Calculated properties

Task: estimate the vdW-DF3-opt1 result for ramsdellite TiO2 ((100) plane strained biaxially by +2.4%).
Answer: average volume per atom 11.5 Å3/atom
As measured, unstrained TiO2 (Pnma) has a volume of 11.43 Å³/atom (diffraction).

Q: What does HSE06+BSE give for zircon-type HfSiO4?
A: The EB of the lowest-lying direct exciton is 1.012 eV, the lowest optically allowed excitonic transition energy is 6.549 eV and the 589 nm refractive index with excitonic contributions included is 1.987.

Task: estimate the GFN1-xTB (tight binding) result for B1 InN ([110] axis strained uniaxially by -3%).
Answer: lowest ω_opt(Γ) (< 0 if imaginary) 246.1 cm⁻¹

Q: What does EV93 give for TaKF6 (Fm-3m, No. 225) (remark: doubtful)?
A: The electron effective mass m* is 7.19 m0.

Q: What does PBEsol give for Ti2Hf (P6/mmm, No. 191)?
A: The lowest ω_opt(Γ) (< 0 if imaginary) is 133.5 cm⁻¹, the phonon-limited basal-plane resistivity at 300 K is 41.26 μΩ·cm, the phonon-limited electrical resistivity ρc at 300 K is 54.92 μΩ·cm and the electron mean free path at 300 K is 3.522 nm.

Task: estimate the optB88-vdW result for Au2CaSi (R-3m, No. 166).
Answer: average DOS within approximately ±0.2 eV of the Fermi level 0.391 states/eV per atom and Fermi-surface average of vF 7.900 10⁵ m/s

Task: estimate the SevenNet-l3i5 (machine-learned potential) result for WGe2 (I4/mmm, No. 139) ((001) plane strained biaxially by -1%).
Answer: strain energy per atom 3.376 meV atom⁻¹ and direction-averaged in-plane stress σip (positive for tension) -3.626 GPa

Task: estimate the r2SCAN result for V3Cu4 (P6/mmm).
Answer: phonon-limited basal-plane resistivity at 300 K 39.58 μΩ·cm, phonon-limited electrical resistivity ρc at 300 K 55.58 μΩ·cm, electron-phonon mass enhancement parameter λ 1.007 and electron mean free path at 300 K 3.259 nm

Q: What does r2SCAN50 give for ordered In0.6Al0.4As (R3m, No. 160) ([0001] axis strained uniaxially by +3%)?
A: The average volume per atom is 25.8 Å3/atom.

Q: What does RPA@r2SCAN give for ordered Mg0.25Cd0.75O (Pmmm, No. 47)?
A: The formation enthalpy is -1.66 eV per atom.

Q: What does PBEsol give for GaCo2Hf (Fm-3m, No. 225) ([111] axis strained uniaxially by -2%)?
A: The total magnetic moment per atom is 0.25 Bohr magnetons per atom.
Experimentally, unstrained GaCo2Hf (Fm-3m) has a saturation moment per atom of 0.15 μB.

Task: estimate the HSE06 result for SnInSrH (P3m1, No. 156).
Answer: lattice parameter along the a axis 4.669 Å, cell length c 5.253 Å, volumetric mass density 5.395 g/cm³ and mean nearest-neighbour distance 2.342 Å

Task: estimate the r2SCAN result for 15R-ZnS (R3m) (+4.5% biaxial strain in the (0001) plane).
Answer: lowest ω_opt(Γ) (< 0 if imaginary) 50.67 cm⁻¹

Q: What does rMS-RPBEl give for W5Nb3 (Im-3m, No. 229) (in the unit cell of V3W5)?
A: The theoretical energy band gap is 0.00 eV.

Q: What does r2SCAN give for AuNi4 (C2/m, No. 12)?
A: The lowest ω_opt(Γ) (< 0 if imaginary) is 54.24 cm⁻¹.

Q: What does r2SCAN give for BaC2 (C2/m, No. 12)?
A: The average of the 9 shortest interatomic distances from the Ba site is 3.104 Å.

Task: estimate the PBE0-1/3 result for ordered Ba0.2Ca0.8O (C2/m, No. 12).
Answer: theoretical Eg (direct) 6.305 eV

Q: What does PBEsol give for Rb2CaCd2O4 (C2/m)?
A: The electron effective mass m* is 0.39 m0.

Task: estimate the r2SCAN+SOC result for Ag3Pd (I4/mmm, No. 139) (remark: doubtful).
Answer: Fermi-surface average of vF 10.97 10⁵ m/s

Task: estimate the r2SCAN result for Pt2Ir3Gd (P6/mmm, No. 191) (remark: without LO-TO splitting).
Answer: maximum zone-center phonon frequency (no LO-TO splitting) 227 cm⁻¹

Q: What does PBEsol+D3(BJ) give for KSbO2 (C2/c)?
A: The one-third of the trace of the high-frequency dielectric tensor is 3.802 and the mean long-wavelength refractive index is 1.950.

Task: estimate the WC result for ZnTi2Mo (P4/mmm).
Answer: average DOS within approximately ±0.2 eV of the Fermi level 0.947 states/eV per atom and Fermi-surface average of vF 3.236 10⁵ m/s

Q: What does PET-OMat-S (machine-learned potential) give for NiFeHfSi2 (I-4m2, No. 119)?
A: The average volume per atom is 13.5 Å3/atom.

Q: What does PET-OMat-S (machine-learned potential) give for Zr3TiBi2Sb2 (P3m1)?
A: The B0 is 81 GPa.